Simulation summary

[LDA] MnSiO3 [Pmma] (remark: not the ground state): theoretical bandgap energy = 0.0 eV
[PET-OMat-S (machine-learned potential)] BaLu2Ag3 [P4/mmm]: ΔH_f = -0.3 eV/atom
[LDA+SOC] MoRe₃Se₂Te₆ [P3m1]: net spin moment = 0.0 μB/atom
[SevenNet-l3i5 (machine-learned potential)] Al₃InN₃As [Pm]: volume = 14 Å³/atom
[PET-OMAD-S (machine-learned potential)] zinc-blende MgSe [F-43m]: bulk modulus K = 44 GPa [measured: MgSe (Fm-3m): bulk modulus = 62.8 GPa (powder, energy-dispersive X-ray diffraction under pressure)]
[HSE06] Zr₅Si [Cmmm], with the lattice vectors of Ta₅Si: theoretical bandgap energy = 0.0 eV
[HSE06] CaGeP₂ [I4̄2d]: theoretical minimum direct band gap = 2.332 eV
[PBEsol] calcia (CaO) [P4₂/mnm] (remark: without LO-TO splitting): highest phonon wavenumber at q = 0 (without LO–TO splitting) = 487 cm-1 [measured: CaO (Fm-3m): highest zone-centre phonon = 295 cm⁻¹ (infrared dielectric response)]
[HSE06] Cd₄MgSe₅ [I4̄m2]: theoretical bandgap energy = 1.8 eV
[PBEsol] ZrTiY [P3m1] (remark: without LO-TO splitting): highest phonon wavenumber at q = 0 (without LO–TO splitting) = 200 cm-1
[PBEsol] Ru₂V [Immm]: transverse elastic wave velocity in the polycrystal = 3.132 km/s, Debye temperature from elastic wave velocities = 442.1 K
[r2SCAN] NiFeP [P4/nmm]: volume = 11 Å³/atom
[r²SCAN+rVV10] tin(II) selenide (SnSe) [R3̄m] (remark: without LO-TO splitting): highest phonon wavenumber at q = 0 (without LO–TO splitting) = 209 cm-1
[PBEsol] GaInAs₂ [P3m1]: lowest zone-center optical phonon frequency (negative if imaginary) = 43.46 cm-1, average lattice thermal conductivity at 300 K = 14.73 W/(m K), lattice contribution to the thermal conductivity normal to the c axis at 300 K = 15.10 W/(m K), c-axis component of the lattice thermal conductivity tensor at 300 K = 13.98 W/(m K), orientation-averaged phonon thermal conductivity at 300 K for isotopically pure material = 14.82 W/(m K) [measured: In0.5Ga0.5As (alloy, F-43m): thermal conductivity = 0.05 W/(cm K) (polycrystal, lattice part, minimum of the alloy series)]
[r2SCAN] magnesium pyrovanadate (Mg₂V₂O₇) [P1̄], +1.6% [100] uniaxial strain: strain energy per atom = 1.128 meV per atom, longitudinal stress in uniaxial tension (+) or compression (−) = 1.864 GPa
[r2SCAN] BeHF [I212121], -3% biaxial strain in the (100) plane: lattice parameter b = 4.375 Å, cell parameter along the c axis = 6.595 Å, mass per unit volume = 1.643 g/cm³, mean nearest-neighbour (NN) spacing = 1.470 Å, minimum first-shell coordination distance d_min of F = 1.542 Å, longest F bond length in the first coordination shell = 1.542 Å
[WC] Cs2ZrBr3Cl3 [P1] (remark: doubtful: it includes the strain energy of another functional's geometry): mixing energy relative to Cs₂ZrCl₆ and Cs₂ZrBr₆ in the P3̄m1 structure = 3.253 meV per atom
[HSE03+SOC] SrCaTi2O6 [Imm2] (remark: without LO-TO splitting): highest phonon wavenumber at q = 0 (without LO–TO splitting) = 846 cm-1
[r2SCAN] Zn₃Hg₃S₄Te₂ [Cm]: harmonic average of the effective mass of holes over crystal directions = 0.170 m0, maximum zone-centre vibrational frequency of the computational cell = 300.2 cm-1
[r2SCAN] Zn₂CdS₃ [I4̄m2], +3% isotropic strain within the (001) plane: (001) out-of-plane strain = -3.872 %
[r2SCAN] LaNiGe3 [I4mm]: mass per unit volume = 7.343 g/cm³, mean nearest-neighbour (NN) spacing = 2.540 Å, length of lattice vector a = 4.404 Å, cell parameter along the c axis = 9.687 Å, ⟨d_NN⟩ (Ni site, 5-fold coordination) = 2.383 Å
[PBEsol] barium peroxide (BaO₂) [Cmcm], -3.6% [010] uniaxial strain, lateral dimensions fixed: strain energy per atom = 3.155 meV per atom, longitudinal stress in uniaxial tension (+) or compression (−) = -1.402 GPa
[evGW0@r²SCAN] lead metaniobate (PbNb₂O₆) [C2/m]: theoretical bandgap energy = 4.4 eV
[r2SCAN] Pt₂HfS₄Se₂ [P3̄m1] (remark: doubtful: it includes the strain energy of another functional's geometry): ΔH_f = -0.9 eV/atom
[PBEsol] Cd₂Sr₃BaSb₄ [Cm]: volume = 34 Å³/atom
[PBEsol] K5RbAu4BrCl [Imm2] (remark: doubtful: the gap is so narrow that the bands may be inverted): CBM effective mass = 0.30 m0
[r2SCAN] Al₃GaIn₂As₆ [P3m1] (remark: without LO-TO splitting): highest phonon wavenumber at q = 0 (without LO–TO splitting) = 377 cm-1
[HSE06] GaAgSc₂ [Fm3̄m]: theoretical bandgap energy = 0.0 eV
[r²SCAN+SOC] Al₃GaP₃As [Amm2]: volume = 21 Å³/atom
[r2SCAN] Ge₃Si [P3̄m1]: ΔH_f = 0.0 eV/atom
[HSE06] WMoCs₄O₄S₄ [C2]: mass per unit volume = 3.886 g/cm³, mean nearest-neighbour (NN) spacing = 2.275 Å, length of lattice vector a = 12.37 Å, lattice parameter b = 7.720 Å, cell parameter along the c axis = 10.72 Å, angle β between the conventional lattice vectors a and c = 123.1 °
[HISS] Ga₃Sc [Fm3̄m]: density of electronic states g(E) within roughly 0.2 eV on either side of the Fermi level = 0.504 states/eV per atom, average band velocity magnitude at E_F = 9.244 10⁵ m/s